Computed values

WC gives a (110) slab of tetragonal Na4H3F in P4/mmm, tetragonal (11.8 Å thick film) (remark: doubtful: it includes the strain energy of another functional's geometry) a specific surface energy of 0.22 J m-2.
DFT-PBEsol gives a (010) slab of monoclinic Ga4AsSb3 in Cm, monoclinic (10.6 Å thick film) an IP of 4.60 eV.
DFT-PBEsol predicts that neutral antisite N on the C sublattice (NC) in trigonal Ta4CN in P-3m1, trigonal (cell size N_atoms = 24) has a D(E) averaged from about 0.4 eV below to about 0.4 eV above E_F of 0.373 states/eV per atom.
PET-OMat-S+D3(BJ) (machine-learned potential) predicts that Br replacing Te (BrTe) (site 1 of 3) in monoclinic Sb4Se3Te3 in Pm, monoclinic (1 out of 12) has a substitution energy E_sub of -0.85 eV.
HSE06@PBE predicts that a (010) slab of monoclinic BaSeS in Cc, monoclinic (7.4 Å thick film) has a computed energy band gap of 2.02 eV.
DFT-PBEsol predicts that hexagonal close-packed Zn has a D(E) averaged from about 0.4 eV below to about 0.4 eV above E_F of 0.191 states/eV per atom.
PET-OMat-S (machine-learned potential) gives B substituting for Si (site 9 of 11) in GeSi11 in P3m1 (1 in 44) a substitution energy E_sub of 0.67 eV.
r²SCAN+D4 gives a (110) slab of chalcopyrite AgGaS2 in I-42d, tetragonal (18.0 Å thick film) an electron affinity χ of 4.23 eV.
PET-OMat-S (machine-learned potential) predicts that the neutral Si vacancy (VSi) (next to 6 Co, 1 Ir and 6 Si) in rhombohedral IrCo3Si4 (iridium cobalt silicide) in R3, rhombohedral (32-atom supercell, elemental reference states) has a formation energy of 1.65 eV.
rev-vdW-DF2 gives a two-dimensional crystal of monoclinic Ge2SSe in P21/m, monoclinic (1L) a computed energy band gap of 1.32 eV. Experimentally, bulk Ge2SSe (alloy, Pnma) has a band gap of 1.38 eV (polarised absorption and photoreflectance).
DFT-PBEsol gives Zn replacing Ga (ZnGa) in rhombohedral InGaSe3 (indium gallium selenide) in R32, rhombohedral (1 out of 6) a D(E) averaged from about 0.4 eV below to about 0.4 eV above E_F of 0.445 states/eV per atom.
DFT-PBEsol predicts that a (100) slab of MnP-type CrAs (11.2 Å thick film) (remark: doubtful: the cells may differ in a second way, such as a distortion that only some of them made, so their differences needn't come from the stated change) has a specific surface energy of 2.16 J m-2.
DFT-PBEsol gives wurtzite InN a V/N of 15.9 Å³/atom. Experiment gives InN (P63mc) a volume of 15.39 Å³/atom (diffraction).
DFT-PBE predicts that Se substituting for N in theta-TaN in P-6m2 (1 in 18) has a D(E) averaged from about 0.4 eV below to about 0.4 eV above E_F of 0.085 states/eV per atom.
DFT-PBE predicts that a (001) slab of orthorhombic intermetallic CoFe in Imma, orthorhombic (16.1 Å thick film) has a D(E) averaged from about 0.2 eV below to about 0.2 eV above E_F of 0.740 states/eV per atom, a DOS spin polarization near E_F of -59.30 % and a maximum spin magnetic moment on a single atom of 2.888 Bohr magnetons.
DFT-PBE predicts that a (11-20) slab of hexagonal Fe2SeTe in P-6m2, hexagonal (6.0 Å thick film) has a D(E) averaged from about 0.2 eV below to about 0.2 eV above E_F of 0.876 states/eV per atom, a DOS spin polarization near E_F of -17.01 % and a maximum spin magnetic moment on a single atom of 2.459 Bohr magnetons.
DFT-PBEsol predicts that B1 LiH has a V/N of 7.8 Å³/atom. When it is measured, the volume is 8.45 Å³/atom (diffraction).
DFT-PBE predicts that a (11-20) slab of trigonal Zn2SSe in P3m1, trigonal (5.9 Å thick film) has an IP of 6.07 eV.
PET-OMat-S (machine-learned potential) predicts that a (110) slab of cubic LuH2 (5.3 Å thick film) has a specific surface energy of 1.16 J m-2.
DFT-PBE gives cubic Rb3NaMg4F12 (rubidium sodium magnesium fluoride) in Im-3m, cubic an E_mix (ref. RbMgF3 and NaMgF3, both Pm-3m) of 4.931 meV per atom.
MEAM (force field) predicts that monoclinic intermetallic Co6Pd in C2/m, monoclinic has a modulus of rigidity (Hill average) of 102.9 GPa and a Hill-averaged Young's modulus of 269.4 GPa.
DFT (LDA) predicts that a two-dimensional crystal of trigonal VSeTe in P-3m1, trigonal (thickness of 4 layers) has a work function Φ of 5.15 eV.
SevenNet-0 (machine-learned potential) predicts that monoclinic Ti4CN3 in C2/m, monoclinic has a formation energy of -1.61 eV per atom.
DFT (r2SCAN) gives a (010) slab of monoclinic Ga3AlP2As2 in Cm, monoclinic (7.9 Å thick film) an electron affinity χ of 4.11 eV.